First-principles data

| crystal | space group | system | theory | remark | result | experimental value |
|---|---|---|---|---|---|---|
| MnPbSnO5 | C2/m | - | PBE+U | - | formation enthalpy -1.60 eV per atom | - |
| Fe3CoB4 | Pm | +3% uniaxial strain along [010] | PET-OMat-S (machine-learned potential) | - | volume 8.0 Å3/atom | - |
| InAlAs2 | P-4m2 | with the lattice vectors of InAlP2 | GGA-PBEsol | - | theoretical min. direct gap 1.315 eV | - |
| SrMg2N2 | P-3m1 | under biaxial strain of -1.2% in the (0001) plane | GGA-PBE | - | εs 18.9 | - |
| NaSr3BiO6 | R-3c | uniaxial strain ε = -1.2% along [1-100] | PBE0@PBE | - | theoretical Eg 4.01 eV | - |
| Be2TaScSn2 | P-3m1 | at p = 4 GPa | GGA-PBEsol | - | unit-cell parameter a 3.958 Å; lattice parameter c 7.166 Å; theoretical density 8.221 g/cc; nearest-neighbor distance averaged over all atoms 2.479 Å; mean Sn-site bond distance (CN = 3) 2.339 Å | - |
| NiCu2Zn | P4/mmm | - | CHGNet 0.3.0 (machine-learned potential) | - | volume 12.0 Å3/atom | volume 12.01 Å³/atom (diffraction) |
| TiZrTe4 | P2/m | uniaxial strain ε = -1.2% along [010] | rev-vdW-DF2 | - | unit-cell parameter a 6.598 Å; b lattice parameter 3.792 Å; lattice parameter c 6.706 Å; theoretical density 6.429 g/cc; nearest-neighbor distance averaged over all atoms 2.808 Å; shortest Ti–neighbor distance in the first coordination shell 2.783 Å | TiZrTe4 (P2/m): c = 6.55 Å (X-ray diffraction, on the paper's own axes) |
| Hf2WMo3N6 | P3m1 | under biaxial strain of -2.25% in the (0001) plane | optB88-vdW | - | DOS within ~0.4 eV of EF 0.339 states/eV per atom | - |
| stannous oxide | Pmn2_1 | - | rVV10 | - | maximum first-shell O–neighbour separation r_max 2.189 Å | - |
| ZrW2TiSi4 | Pmm2 | - | GGA-PBE | - | volume 15.7 Å3/atom | - |
| CoWP | Pnma | shear strain of +3.6% between the [010] and [001] directions | SCAN | - | theoretical Eg 0.00 eV | - |
| CuCdS2 | P-4m2 | at p = 6 GPa | GGA-PBE | - | relative volume change -7.528 % | - |
| NiCu2 | Fm-3m | - | SevenNet-l3i5 (machine-learned potential) | - | c11 129.8 GPa; c12 134.8 GPa; c44 2.67 GPa | - |
| Ti2VWMn4 | R-3m | - | r²SCAN | doubtful: it includes the strain energy of another functional's geometry | formation enthalpy -0.11 eV per atom | - |
| Li5NCl2 | R-3m | +1.5% uniaxial strain along [1-100] | r²SCAN | - | theoretical Eg 2.56 eV | - |